First-principles data

ordered Hf0.5Ti0.5Si, (100) thin film, thickness: approx. 7 Å, indexing: ordered cell / revPBE / work function: 3.40 eV
TiTaSi4 (1 0 0) surface (Pmma), 3.6 Å thick / DFT-LDA / work function: 4.63 eV
CaF2-type CoSi2 (3 1 1) surface, 6.4 Å thick / DFT (PBEsol) / work function: 4.81 eV [experiment: CoSi2 (Fm-3m): work function 4.55 eV (polycrystal)]
GeSe2 (P-3m1), two-dimensional crystal, layer number N = 1 / PBE+D3(BJ) / work function: 5.53 eV
HfTaNbC3 (I4mm), (110) surface, 4.5 Å film / DFT (PBE) / work function: 3.21 eV
AuCd (P-6m2), (11-20) surface, 7.6 Å film / DFT (PBEsol) / work function: 4.46 eV
ordered TiSi0.5Ge0.5, (010) thin film, ~7 Å thick, indexed on the ordered crystal's axes, outermost Ge replaced by Pd / DFT-LDA / work function: 4.30 eV
PaC2 (I4/mmm), (001) surface, 12.2 Å film / r2SCAN meta-GGA / work function: 4.47 eV
ZrTiNbN3 (0 1 0) surface (Imm2), 6.6 Å thick / DFT (PBE) / work function: 2.69 eV
Bi2InSbTe6, neutral Te vacancy (site 4 of 6) in a sheet, 20-atom cell / DFT (PBEsol) / work function: 4.51 eV
WP (1 0 0) surface (I41md), 4.8 Å thick / r2SCAN meta-GGA / work function: 4.93 eV
InGaAlSb3 (1 0 0) surface (Imm2), 6.7 Å thick / PBE+D3 (remark: doubtful) / work function: 4.60 eV
PtSTe (11-20) surface (P3m1), 7.7 Å thick / DFT-LDA / work function: 5.31 eV
delta-Al3Ni2 (0001) surface, 4.9 Å thick / PBE+D2 / work function: 4.43 eV
GaP (0001) surface (R-3m), 18.9 Å thick / DFT-LDA / work function: 4.85 eV [experiment: GaP (F-43m): work function 4.8 eV]
TaWSe4, Sb(W) defect in a sheet, with 25% antimony / DFT (PBE) / work function: 5.29 eV
HfTi2N2O (1 1 0) surface (I4mm), 8.7 Å thick / DFT (PBE) / work function: 2.29 eV
Mo2CoS4 (1 0 0) surface (C2/m), 16.9 Å thick / DFT (PBEsol) / work function: 3.87 eV
CoCrS2Br2 (Pmm2), two-dimensional crystal, 2-layer slab / DFT-LDA (remark: doubtful) / work function: 5.96 eV
CoCu (11-20) surface (P-6m2), 4.9 Å thick / WC / work function: 4.34 eV
GeP3 (10-11) surface (R-3m), 15.4 Å thick / DFT (PBE) / work function: 4.33 eV
rocksalt HfN (0 0 1) surface, 6.8 Å thick / DFT (PBE) / work function: 2.31 eV [experiment: HfN (Fm-3m): work function 3.7 eV]
MnPS3 (C2/m), two-dimensional crystal, 2-layer slab / optB88-vdW (remark: not the ground state) / work function: 5.39 eV [experiment: MnPS3 (layered MPS3 structure, C2/m): work function 5.45 eV (few layers, 13 layers, (001) face, ARPES secondary electron cutoff)]
Ge2RhVTe6 (R3), sheet, 2 layers / PBE+D3(BJ) / work function: 4.83 eV